Calculated properties

## Ti2CO2 (space group I-4m2), sheet, 2 layers
LDA results
calculated direct band gap: 0.911 eV

## Bi2Sb2SeTe5, neutral bismuth on the antimony site (Bi_Sb) in a sheet, 20-atom cell
PW91 results
calculated maximum bandgap in the neighbourhood of the Fermi energy: 0.757 eV
calculated HOMO-LUMO gap: 0.757 eV

## PtCuTe2 (space group P4/mmm)
PBEsol results
DOS within ~0.4 eV of E_F: 0.516 states/eV per atom

## ordered Hf0.25Zr0.75Al3 (space group Amm2)
PBE results
remark: doubtful: it relaxed to a cell whose proportions differ from the given one's by over 8%
cell volume per atom: 17.4 Å3/atom

## lutetium tantalate (LuTaO4) (space group Pc)
SevenNet-0 (machine-learned potential) results
G_H: 57.09 GPa
VRH-averaged elastic modulus E: 149.4 GPa
ν_H: 0.308
longitudinal sound velocity v_l (polycrystalline): 4.673 km s⁻¹
shear sound speed (polycrystalline): 2.461 km s⁻¹
elastic Debye temperature θ_D: 354.6 K

## WMoSTe3 (space group P3m1), Br substituting for S, under +2.4% of biaxial strain in the (0001) plane (on the ordered crystal's own axes), 1 in 4
HSE06 results
remark: doubtful
net spin magnetization integrated over the cell: 1 μ_B

## Cu2O (space group Pn-3m)
r2SCAN results
G_H: 7.36 GPa
VRH-averaged elastic modulus E: 21.67 GPa
second-order elastic constant C11: 138.9 GPa
second-order elastic constant C12: 121.3 GPa
second-order elastic constant C44: 6.51 GPa
ν_H: 0.472
observed: shear modulus 10.35 GPa (Cu2O type, Hill average from single-crystal elastic constants, ultrasonic pulse), Young's modulus 30.12 GPa (cuprite), C11 116.5 GPa (pulse-echo), C12 105 GPa (cuprite, simple cubic, quoted earlier experiment), C44 13.6 GPa (cuprite, 293 K), Poisson's ratio 0.453 (Cu2O type, 293 K, Hill average from single-crystal elastic constants, ultrasonic pulse)

## B2 HfRu (space group Pm-3m), (110) facet, 11.3 Å film
vdW-DF-cx results
surface energy γ: 2.82 J/m²

## Hf2GeSi3N8 (space group Cm)
PBE results
calculated energy band gap: 1.97 eV

## CSi3 (space group P-4m2)
PBEsol results
cell volume per atom: 14.6 Å3/atom

## Sr6AlGaN6 (space group P-6)
PBE results
electron band mass: 0.19 m0

## AlTaTe4 (space group P2/m)
LDA (VWN) results
remark: doubtful: the k-mesh, or the interpolation on it, may be too coarse
DOS within ~0.2 eV of E_F: 0.339 states/eV per atom

## ordered In0.5Ga0.5Se (space group R3m), phosphorus at the selenium position (P_Se) (next to 3 In), 1 in 14
PBEsol+D3 results
calculated HOMO-LUMO gap: 0.000 eV

## TaMo (space group Cmmm), (010) facet, 9.3 Å film
PBE results
nearest-neighbor distance averaged over all atoms: 2.740 angstrom
film thickness t from the outermost nuclear positions: 6.996 angstrom
minimum interatomic distance: 2.713 angstrom

## ScBiSb2Te6, sheet
r2SCAN results
remark: doubtful
valence band maximum below the vacuum level: 5.54 eV

## TiMoN2 (space group Pmm2), neutral Mo-on-Ti antisite, 32-atom cell, from the pure elements
PET-OMAD-S (machine-learned potential) results
formation energy: 2.40 eV

## AlGa3N4 (space group P3m1), O substituting for N (site 4 of 4), 1 in 16
PBE results
remark: doubtful: it includes the strain energy of another functional's geometry
ΔE_sub: -0.69 eV

## fcc nickel, (111) facet, 14.0 Å film
PBEsol results
nearest-neighbor distance averaged over all atoms: 2.435 angstrom
film thickness t from the outermost nuclear positions: 11.94 angstrom
minimum interatomic distance: 2.427 angstrom

## fcc iridium
r2SCAN results
DOS within ~0.4 eV of E_F: 0.849 states/eV per atom

## Ba2AgAuBi2 (space group P-6m2), neutral bismuth vacancy (V_Bi) (next to 3 Ag), 24-atom cell
LDA results
mean radial displacement of the defect's first coordination shell (positive outward): -0.069 angstrom
maximum host-atom displacement: 0.069 angstrom

## Rb5H4Cl (space group I4/mmm), (001) surface, 6.2 Å film
PBE results
calculated energy band gap: 2.78 eV

## GeSiCSn (space group Pmn2_1), neutral tin vacancy (V_Sn), 32-atom cell
PBEsol results
maximum host-atom displacement: 0.381 angstrom

## wurtzite ZnO (space group P63mc), N substituting for O, 12.5% N
PBEsol+D3 results
remark: doubtful: the moment doesn't fit the electron count, so bands are partly filled on this k-mesh
net spin magnetization integrated over the cell: 0.658 μ_B
highest spin magnetic moment among all atomic sites: 0.296 μ_B

## ZrWC2 (space group P-6m2), (11-20) facet, 4.6 Å film
PBEsol results
nearest-neighbor distance averaged over all atoms: 2.077 angstrom
film thickness t from the outermost nuclear positions: 3.179 angstrom
minimum interatomic distance: 1.980 angstrom

## WTeSe (space group Pm), atomically thin sheet, 2 layers
r2SCAN+rVV10 results
remark: doubtful
DOS within ~0.2 eV of E_F: 0.103 states/eV per atom

## α-calcium fluoride, (111) facet, 18.8 Å film
HSE06@PBE results
calculated direct band gap: 9.019 eV
observed: bulk CaF2 (Fm-3m): smallest direct gap 12.1 eV (far-UV reflectance)

## HfZrS2Se2 (space group Cm), atomically thin sheet, 1 layer
PBE+D3(BJ) results
calculated energy band gap: 0.61 eV

## FeB-type hafnium monosilicide (space group Pnma), neutral silicon vacancy (V_Si), 32-atom cell
PBEsol results
DOS within ~0.4 eV of E_F: 0.404 states/eV per atom

## Zn2InAl3O8 (space group Cm), neutral zinc interstitial (Zn_i), 28-atom cell
PBE results
maximum host-atom displacement: 0.354 angstrom

## ScGaN2 (space group P3m1), (11-20) surface, 8.5 Å film
vdW-DF-C09 results
valence band maximum below the vacuum level: 4.27 eV

## ReSTe (space group F-43m), (001) surface, 15.3 Å film
RPBE results
remark: doubtful: it includes the strain energy of another functional's geometry
surface energy γ: 0.35 J/m²

## Hf2Ti3CN4 (space group R3m)
PBE results
DOS within ~0.4 eV of E_F: 0.338 states/eV per atom